Benchmark for CaMnB2O5 (P21/c)

Volume
- calculated, r²SCAN+U: 10.87 Å³/atom
- experiment: 10.90 Å³/atom (diffraction)